Calculated properties

crystal, symmetry, case, experimental value, method, remark, result
InGa3P3As, No. 8, -, -, PBEsol+D3(BJ), -, computed VBM–CBM gap 0.92 eV
infinite-layer CaCuO2, -, -0.75% uniaxial strain parallel to [110], "CaCuO2 (infinite-layer, P4/mmm): highest zone-centre phonon 573 cm⁻¹ (film, 300 K, infrared reflectivity)", DFT-PBEsol, without LO-TO splitting, highest-frequency Γ mode without LO–TO splitting 612 cm-1
CsScS2, No. 194, -4.5% axial strain along [1-100] at fixed cross-section, -, DFT-PBEsol, -, lowest zone-center optical phonon frequency (negative if imaginary) 52.41 cm-1
HfCu4Ga, No. 216, -, -, MS-B86bl, -, D(E) averaged from about 0.2 eV below to about 0.2 eV above EF 0.550 states/eV per atom
SnGe2SiO8, No. 71, -, -, DSH, -, computed VBM–CBM gap 5.60 eV
LiVN2, No. 122, -, -, RPA@r2SCAN, -, formation enthalpy -0.73 eV/atom
YMnFeSi2, No. 119, -, -, DFT-HSE06, -, D(E) averaged from about 0.4 eV below to about 0.4 eV above EF 0.269 states/eV per atom; degree of spin polarisation around EF -28.01 %; maximum spin magnetic moment on a single atom 3.915 μB
LiAg3TiSeS3, No. 160, -, -, DFT-PBEsol, -, bulk modulus B0 38 GPa
InSiCN, No. 156, -, -, DFT-HSE06, -, computed Eg (direct) 2.651 eV
MgCo2Al3, No. 123, -, -, DFT-r2SCAN, -, volume 13.7 Å3/atom
CaTiPt2Al, No. 119, -, -, DFT-PBEsol, -, elastic constant C33 198.9 GPa; elastic constant C44 34.82 GPa; Drude plasma energy ħω_p averaged over directions 3.275 eV; free-carrier plasma energy in the ab plane 3.521 eV; unscreened plasma frequency along c 2.718 eV; direction-averaged resistivity scaling figure of merit (ρ0λ) 14.33 10⁻¹⁶ Ω m²
CsRbK2Au2P2, No. 6, -, -, DFT-HSE06, -, formation enthalpy -0.49 eV/atom